compound, symmetry, case, theory, remark, result, experiment
vanadium diselenide, -, "2D sheet, uniaxial ε = -1% along the shortest lattice translation", optB88-vdW, not the ground state, work function φ 5.20 eV, -
4H-SiC, P63mc, +1% uniaxial strain along [0001], PBEsol, -, total (electronic + ionic) dielectric constant 10.6, "unstrained SiC (4H, P63mc): static permittivity = 10.3"
MnCuSb, No. 119, -, AM05, -, computed band gap 0.00 eV, "MnCuSb (F-43m): band gap = 0 eV (a metal, no gap)"
Cd2AsCl, No. 160, +1.6% (0001) biaxial strain, PBEsol, -, cell length a 4.473 Å; unit-cell edge length c 20.12 Å; ρ 4.790 g cm⁻³; nearest-neighbor distance averaged over all atoms 2.608 Å; minimum first-shell distance around As 2.529 Å; maximum first-shell As–neighbour separation r_max 2.589 Å, -
Sr2TaSnO6, P4/mmm, -, PBE, -, cell length a 4.134 Å; unit-cell edge length c 8.358 Å; ρ 6.636 g cm⁻³; nearest-neighbor distance averaged over all atoms 2.201 Å; minimum first-shell distance around O 1.963 Å; maximum first-shell O–neighbour separation r_max 2.215 Å, -
BiFeO3, P4mm, at 1 GPa, LDA, -, volume per atom 12.4 Å^3/atom, "BiFeO3 (R3c) at ambient pressure: volume = 12.40 Å³/atom (10 K, diffraction)"
ZnSnO3, C2/m, "+3.6% uniaxial strain along [010], other dimensions held", rigid-ion Morse (force field), -, strain-induced change in total energy 13.69 meV per atom; uniaxial tensile stress (negative in compression) 9.691 GPa, -
manganese, No. 139, -, r²SCAN, -, magnetization M 0.00 μB per atom, -
TiVCN, No. 8, -, r²SCAN, -, average DOS within approximately ±0.4 eV of the Fermi level 0.423 states/eV per atom, -
WO2, P63/mmc, -, HSE06, -, computed lowest direct bandgap 2.208 eV, -
1T-hafnium diselenide, No. 164, -, optB88-vdW, -, B_0 35 GPa, -
CdMg3O4, No. 221, using the Mg3NiO4 cell parameters, PBEsol, -, computed band gap 1.54 eV, -
CoPtPdZn, Pmm2, +1% biaxial strain in the (100) plane, PBEsol, -, magnetization M 0.59 μB per atom, -
rock-salt ZnO, Fm-3m, -1% biaxial strain in the (001) plane, PET-MAD-S 1.6+D3(BJ) (machine-learned potential), -, volume per atom 9.5 Å^3/atom, "unstrained ZnO (P63mc): volume = 11.90 Å³/atom (293 K, diffraction)"
V6SiAs, Pm-3, -0.5% uniaxial strain along [001], PET-OMAD-S (machine-learned potential), -, volume per atom 12.6 Å^3/atom, -
w-boron nitride, -, "uniaxial strain ∥ [11-20]: +3%, transverse dimensions constant", PBEsol, -, strain-induced change in total energy 14.68 meV per atom; uniaxial tensile stress (negative in compression) 25.82 GPa, -
yttrium hexaboride, No. 221, -, r²SCAN, -, lowest ω_opt(Γ) (< 0 if imaginary) 116.1 cm⁻¹, -
ZnCo, No. 191, spin-unpolarized, PBEsol, doubtful: it includes the strain energy of another functional's geometry, E − E(FM start) 124.2 meV per Co atom, -
tin monoxide, -, "2D sheet, uniaxial ε = +1.2% along the shortest lattice translation", PBE, -, electron affinity 2.37 eV, -
Al2Ga4P3Sb3, No. 115, +2.4% [110] uniaxial strain, PBE, -, average lateral strain -0.696 %, -
HgCdSTe, No. 156, "under biaxial strain of +1.6% in the (0001) plane, other dimensions fixed", PBEsol, -, nearest-neighbor distance averaged over all atoms 2.629 Å; minimum first-shell distance around Cd 2.533 Å; maximum first-shell Cd–neighbour separation r_max 2.787 Å, -
molybdenum ditelluride, -, "2D sheet, uniaxially strained in-plane by -1%, normal to a shortest lattice vector", PBE, -, lateral strain ε_lat (in-plane) 0.405 %, -
SnGe2N4, No. 160, -, PBEsol, -, volume per atom 11.1 Å^3/atom, -
Ge2ScGaS5, No. 156, -, rev-vdW-DF2, -, cell length a 3.712 Å; unit-cell edge length c 15.02 Å; ρ 3.893 g cm⁻³; nearest-neighbor distance averaged over all atoms 2.554 Å; minimum first-shell distance around Sc 2.481 Å; maximum first-shell Sc–neighbour separation r_max 2.716 Å, -